PBE run on Dion–Jacobson layered perovskite CsLaNb2O7, under uniaxial strain of -1% in the [100] direction finished: calculated band gap = 1.60 eV
PBEsol run on Sb2Se2Te, sheet finished: calculated band gap = 0.70 eV
HSE06 run on ScNbN2Br2, isolated sheet finished: calculated band gap = 1.64 eV
PBEsol run on rhombohedral Zn-Sn compound Zn5Sn (space group R32, rhombohedral) finished: calculated band gap = 0.00 eV
PBE0@PBE run on tetragonal Rb4HCl3 (space group P4/mmm, tetragonal), ε_biax = -1.5% in the (100) plane finished: calculated band gap = 5.09 eV
HSE06@PBE run on zinc-blende InP, ε_biax = -4.5% in the (001) plane finished: calculated band gap = 1.19 eV; vs observed: unstrained InP (cubic (-43m), F-43m): band gap 1.35 eV
HSE06@PBE run on rhombohedral Ga2InN3 (gallium indium nitride) (space group R3, rhombohedral), under uniaxial strain of -0.8% in the [0001] direction finished: calculated band gap = 1.98 eV
HSE06 run on monoclinic Na2Cu4S3 (sodium copper sulfide) (space group C2/m, monoclinic), ε_biax = -1.2% in the (010) plane finished: calculated band gap = 0.91 eV
GLLB-SC run on stishovite (SiO2), applied [100]–[001] shear of +3.6% finished: calculated band gap = 8.94 eV; vs observed: unstrained SiO2 (P42/mnm): optical gap 8.75 eV (single crystal, 290 K, optical absorption threshold)
LDA run on orthorhombic AlBN2 (space group Pmmn, orthorhombic), pressure: 2 GPa finished: calculated band gap = 3.26 eV
PBE0@PBE run on tetragonal Ca4CBr4 (space group I4/mmm, tetragonal) finished: calculated band gap = 1.64 eV
WC run on rhombohedral Sb (space group R-3m), +1% uniaxial strain along [11-20] finished: calculated band gap = 0.00 eV; vs observed: unstrained Sb (amorphous): band gap 0.1 eV
GW (G0W0 from PBE) run on wurtzite AlSb finished: calculated band gap = 1.73 eV; vs observed: AlSb (F-43m): band gap 1.63 eV (300 K)
PBE run on Hf3SnO8 (space group Pmm2) finished: calculated band gap = 2.64 eV
LDA run on trigonal Nb3CO2 (space group P-3m1, trigonal), using the Nb3CN2 cell parameters finished: calculated band gap = 0.00 eV
r2SCAN run on alpha-Ti (space group P63/mmc), +1.5% uniaxial strain along [1-100], other dimensions held finished: calculated band gap = 0.00 eV; vs observed: unstrained Ti (P63/mmc): band gap 0 eV (a metal, no gap)
PBE0@PBE run on orthorhombic MgZn3O4 (magnesium zinc oxide) (space group Amm2, orthorhombic), ε_biax = -2.4% in the (010) plane finished: calculated band gap = 3.87 eV; vs observed: Mg0.25Zn0.75O (alloy, wurtzite, P63mc): band gap 3.8 eV (film, 300 K, optical absorption)
PBE run on Mg2SnSiO6 (space group R3), +2.25% biaxial strain in the (10-10) plane, other dimensions held finished: calculated band gap = 3.11 eV
HSE06@PBE run on AlGe2TaO6 (space group P4/mmm), at 20 GPa finished: calculated band gap = 2.29 eV
HSE06 run on hexagonal Al2SeS (space group P-6m2, hexagonal), P-6m2-ordered, unlike-pair fraction 0% finished: calculated band gap = 1.92 eV
HSE06@PBE run on orthorhombic BN (space group Fmm2, orthorhombic), ε_biax = -1.2% in the (010) plane finished: calculated band gap = 4.68 eV; vs observed: unstrained BN (phase not stated): band gap 6.4 eV (300 K, indirect)
rev-vdW-DF2 run on monoclinic Sn3PtSe8 (tin platinum selenide) (space group C2/m, monoclinic), ε_biax = -1% in the (001) plane finished: calculated band gap = 0.30 eV
r2SCAN+rVV10 run on KLaPbNbO6 (space group F-43m), at 2.5 GPa finished: calculated band gap = 0.00 eV
PBE run on monoclinic ZrMoO5 (zirconium molybdenum oxide) (space group Pm, monoclinic), ε_biax = -2% in the (010) plane finished: calculated band gap = 0.40 eV